Q: What does AM05 give for tetragonal Sc<sub>2</sub>Rh<sub>4</sub>Ni<sub>2</sub>BC [P4/mmm] (1 + 1 superlattice) (remark: doubtful: it includes the strain energy of another functional's geometry)?
A: The formation energy per atom is -0.6 eV per atom.

Q: What does SevenNet-0 (machine-learned potential) give for tetragonal Ba<sub>4</sub>CuAuAs<sub>2</sub> [P4/nmm] (2 + 2 superlattice)?
A: The formation energy per atom is -0.8 eV per atom.

Q: What does DFT-r2SCAN give for rhombohedral Ba<sub>3</sub>Sr<sub>3</sub>Sn<sub>2</sub>O<sub>2</sub> [R-3m] (1 + 1 superlattice)?
A: The formation energy per atom is -1.7 eV per atom.

Task: estimate the PET-OMat-S (machine-learned potential) result for tetragonal KAu<sub>2</sub>As [I-42d].
Answer: formation energy per atom -0.3 eV per atom

Q: What does rSCAN give for a sheet of SnGeTe2 (two layers, parallel, Sn over Te) (remark: doubtful)?
A: The conduction band minimum below the vacuum level is 4.8 eV.

Task: estimate the vdW-DF3-opt2 result for tetragonal NiPtZn<sub>6</sub> [P4/nmm] (2 + 2 superlattice).
Answer: N(E) within ~0.4 eV of E<sub>F</sub> 0.262 states/eV per atom

Task: estimate the DFT-r2SCAN result for monoclinic RhLi<sub>2</sub>Ga [P2<sub>1</sub>/m].
Answer: volume per atom 14 Å^3/atom
In experiments on RhLi2Ga (F-43m), the volume is 13.72 Å³/atom (diffraction).

Q: What does DFT-r2SCAN give for hexagonal Nb<sub>2</sub>Ir<sub>3</sub>Ru<sub>3</sub> [P-6m2] (1 + 1 superlattice)?
A: The N(E) within ~0.4 eV of E<sub>F</sub> is 0.959 states/eV per atom.

Q: What does DFT-r2SCAN give for tetragonal TaTiIr<sub>2</sub>Rh<sub>2</sub>Zn<sub>2</sub> [P-4m2] (1 + 1 superlattice)?
A: The calculated density is 13.68 g/cm^3, the average nearest-neighbor distance is 2.654 Å, the a-axis lattice constant is 4.188 Å, the unit-cell edge length c is 6.576 Å, the average bond length from Ta to its 12 closest atoms is 2.770 Å and the average bond length from Ti to its 12 closest atoms is 2.753 Å.

Q: What does DFT-r2SCAN give for triclinic Pd<sub>6</sub>CuAuIn<sub>2</sub> [P-1] (2 + 2 superlattice)?
A: The calculated density is 11.89 g/cm^3, the average nearest-neighbor distance is 2.712 Å, the a-axis lattice constant is 4.737 Å, the b-axis lattice constant is 7.620 Å, the unit-cell edge length c is 9.480 Å and the average bond length from Cu to its 12 closest atoms is 2.794 Å.

Q: What does DFT-PBEsol give for tetragonal Mn<sub>2</sub>Rh<sub>2</sub>Co<sub>2</sub>AlGa [P-4m2] (1 + 1 superlattice)?
A: The magnetic moment per atom is 1.0 μ_B/atom.

Q: What does MACE-MPA-0 (machine-learned potential) give for tetragonal BaMg<sub>2</sub>CuIn [I4mm]?
A: The formation energy per atom is -0.2 eV per atom.